Calculated properties

β-Ge3N4, neutral vacant Ge site (VGe), 28 atoms/cell by PBEsol → theoretical widest gap near the Fermi level 0.974 eV, theoretical gap between filled and empty levels 0.000 eV
Ba2PbTiO6 (Fm-3m), neutral vacant O site (VO), 30 atoms/cell by HSE06 → theoretical widest gap near the Fermi level 1.726 eV, theoretical gap between filled and empty levels 1.726 eV
MgP2Mo2O10 (P1) by HSE06@PBE → theoretical widest gap near the Fermi level 2.125 eV, theoretical gap between filled and empty levels 0.914 eV, largest spin moment on one atom 1.709 μB
WSTe, 2D sheet by HSE06@PBE → theoretical widest gap near the Fermi level 1.759 eV, theoretical gap between filled and empty levels 1.759 eV
RbKTiCl6 (F-43m), neutral K-on-Rb antisite, 36-atom cell by HSE06 → theoretical widest gap near the Fermi level 3.427 eV, theoretical gap between filled and empty levels 3.427 eV
wurtzite MgTe, neutral Li at an interstitial site (Li(i)), 36 atoms/cell by PBE0 → theoretical widest gap near the Fermi level 2.250 eV, theoretical gap between filled and empty levels 0.912 eV, net spin moment of the cell 1 μB, largest spin moment on one atom 0.033 μB; vs experiment: undoped MgTe (β, wurtzite, P63mc): band gap = 3.49 eV (direct)
Sn5S2Se3 (C2/m), Sb-on-S substitution (SbS), site fraction 1/6 by r²SCAN+rVV10 → theoretical widest gap near the Fermi level 0.396 eV, theoretical gap between filled and empty levels 0.000 eV
CuCrGe2O6 (R3) by PBE → theoretical widest gap near the Fermi level 0.366 eV, theoretical gap between filled and empty levels 0.366 eV
BaCaTi2O6 (Amm2) by SCAN → theoretical widest gap near the Fermi level 2.470 eV, theoretical gap between filled and empty levels 2.470 eV
KTaO3 (Pm-3m) by mBJ → theoretical widest gap near the Fermi level 3.486 eV, theoretical gap between filled and empty levels 3.486 eV; vs experiment: band gap = 3.5 eV (powder, diffuse reflectance)
Al6PAs5 (P3m1) by revPBE → theoretical widest gap near the Fermi level 1.548 eV, theoretical gap between filled and empty levels 1.548 eV
In2Al3Sb5 (Cm) by HSE06@PBE → theoretical widest gap near the Fermi level 0.942 eV, theoretical gap between filled and empty levels 0.942 eV
B20 RuSi, neutral vacant Ru site (VRu), 32 atoms/cell by PBE0 → theoretical widest gap near the Fermi level 0.748 eV, theoretical gap between filled and empty levels 0.000 eV; vs experiment: undoped RuSi (P213): band gap = 0.31 eV (activated resistivity)
SrCaF4 (P4/mmm), Bi substituting for Ca, 1 in 4 by HSE06@PBE → theoretical widest gap near the Fermi level 5.150 eV, theoretical gap between filled and empty levels 1.763 eV, net spin moment of the cell 1 μB, largest spin moment on one atom 0.326 μB
WN2 (Fd-3m) by HSE06 → theoretical widest gap near the Fermi level 1.334 eV, theoretical gap between filled and empty levels 1.334 eV
MgZn3O4 (Amm2) by PBE0@PBE → theoretical widest gap near the Fermi level 3.762 eV, theoretical gap between filled and empty levels 3.762 eV; vs experiment: Mg0.25Zn0.75O (alloy, wurtzite, P63mc): band gap = 3.8 eV (film, 300 K, optical absorption)
H2P2ZrO6, neutral vacant H site (VH) in a sheet, 33 atoms/cell by PBE → theoretical widest gap near the Fermi level 1.706 eV, theoretical gap between filled and empty levels 1.706 eV
Sn2GeSiO8 (Cmmm), Bi-on-Sn substitution (BiSn), site fraction 1/4 by PBEsol → theoretical widest gap near the Fermi level 0.589 eV, theoretical gap between filled and empty levels 0.000 eV
wurtzite BN, O-on-N substitution (ON), site fraction 1/18 by PBEsol → theoretical widest gap near the Fermi level 4.847 eV, theoretical gap between filled and empty levels 0.000 eV; vs experiment: undoped BN (phase not stated): band gap = 6.4 eV (300 K, indirect)
anatase-type ZrO2 (I41/amd), neutral vacant Zr site (VZr), 30 atoms/cell by PBEsol → theoretical widest gap near the Fermi level 3.284 eV, theoretical gap between filled and empty levels 0.383 eV; vs experiment: undoped ZrO2 (phase not stated): band gap = 6.0 eV (298 K)
MgZnO2 (P3m1), neutral vacant O site (VO) (next to 4 Zn), 32 atoms/cell by HSEsol → theoretical widest gap near the Fermi level 3.097 eV, theoretical gap between filled and empty levels 3.097 eV; vs experiment: Mg0.5Zn0.5O (alloy): band gap = 4.5 eV (film)
Na2ClBr (R-3m), neutral Na vacancy, 28-atom cell by HSE06 → theoretical widest gap near the Fermi level 5.706 eV, theoretical gap between filled and empty levels 0.000 eV, net spin moment of the cell 1 μB, largest spin moment on one atom 0.190 μB
NaSrIn3P4 (P-43m) by PBE0@PBE → theoretical widest gap near the Fermi level 1.369 eV, theoretical gap between filled and empty levels 1.369 eV
In5AlP5As (P3m1), Ga substituting for Al, 1 in 4 by r2SCAN → theoretical widest gap near the Fermi level 0.862 eV, theoretical gap between filled and empty levels 0.862 eV